Benchmark for Heusler TiFe2Sn (Fm-3m)

Lattice constant a
- calculated, DFT-PBEsol: 5.96 Å
- calculated, DFT-HSE06: 5.96 Å
- calculated, DFT-PBE: 6.035 Å
- calculated, DFT-r2SCAN: 5.995 Å
- calculated, DFT (LDA): 5.903 Å
- expt.: 6.062 Å (polycrystal, 95.68% dense, 295 K, powder X-ray diffraction)
- expt.: 6.063 Å (powder, 295 K)

Volume
- calculated, DFT (LDA): 12.9 Å³/atom
- calculated, PET-OMat-S (machine-learned potential): 13.8 Å³/atom
- calculated, mBEEF: 13.35 Å³/atom
- calculated, CHGNet 0.3.0 (machine-learned potential): 13.82 Å³/atom
- calculated, rSCAN: 13.45 Å³/atom
- calculated, HSEsol: 12.92 Å³/atom
- calculated, PET-OMat-S+D3(BJ) (machine-learned potential): 13.33 Å³/atom
- calculated, HISS: 13.08 Å³/atom
- calculated, PET-MAD-S 1.6 (machine-learned potential): 13.47 Å³/atom
- calculated, DFT-HSE06: 13.26 Å³/atom
- calculated, DFT-PBE: 13.76 Å³/atom
- calculated, SG4: 13.27 Å³/atom
- calculated, DFT-PBEsol: 13.23 Å³/atom
- calculated, DFT-r2SCAN: 13.47 Å³/atom
- expt.: 14.01 Å³/atom (diffraction)